We ran SevenNet-l3i5 (machine-learned potential) on rhombohedral Ca4N2ClI in R-3m, rhombohedral (biaxially strained by -1.2% in the (11-20) plane) and found that its average volume per atom is 20.9 Å³ per atom. We ran PBEsol on hexagonal Ba2Ga3Si in P6/mmm, hexagonal and found that its average volume per atom is 26.8 Å³ per atom. We ran PBEsol on monoclinic BeZnHgTe3 in Cc, monoclinic and found that its average volume per atom is 27.6 Å³ per atom. When tetragonal LiRbNa2S2 in P4mm, tetragonal is calculated with MS2, the average volume per atom is 25.1 Å³ per atom. When orthorhombic bismuth indate in Pna21, orthorhombic (biaxially strained by +1.2% in the (001) plane) is calculated with PBEsol, the average volume per atom is 14.1 Å³ per atom. Experimentally, unstrained BiInO3 (Pna21) has a volume of 13.99 Å³/atom (diffraction). When tetragonal ordered Mg0.4Zn0.6O in I-4m2, tetragonal is calculated with PET-OMAD-S+D3(BJ) (machine-learned potential), the average volume per atom is 11.6 Å³ per atom. When hexagonal TaCuSn in P63/mmc, hexagonal is calculated with PET-OMAD-S (machine-learned potential), the average volume per atom is 16.5 Å³ per atom. We ran revTPSS on A15 niobium metal and found that its average volume per atom is 18.4 Å³ per atom. When Nb (Im-3m) is measured, the volume is 18.56 Å³/atom (diffraction). We ran r2SCAN on orthorhombic ordered In0.25Ga0.75As in Pmm2, orthorhombic (biaxially strained by +1% in the (010) plane) and found that its average volume per atom is 24.4 Å³ per atom. We ran PBEsol on monoclinic Cu2ZnGeSeS2Te in Cm, monoclinic and found that its average volume per atom is 20.9 Å³ per atom. When cubic perovskite strontium metasilicate is calculated with AFQMC, the average volume per atom is 9.8 Å³ per atom. As measured, SrSiO3 (C2/c) has a volume of 14.87 Å³/atom (293 K, diffraction). We ran MACE-MPA-0 (machine-learned potential) on RbCN in Pmmn and found that its average volume per atom is 26.1 Å³ per atom. When tetragonal ZrGa2Al3 in P-4m2, tetragonal is calculated with r2SCAN+SOC, the average volume per atom is 18.0 Å³ per atom. When Hf3TaPd2 in P4mm is calculated with r2SCAN+rVV10, the average volume per atom is 18.6 Å³ per atom. When rhombohedral KHBr2 in R-3m, rhombohedral (-3.6% [1-100] uniaxial strain) is calculated with TPSSh, the average volume per atom is 38.1 Å³ per atom. When tetragonal NiAgIn4 in P4/mmm, tetragonal is calculated with HSE06, the average volume per atom is 21.8 Å³ per atom.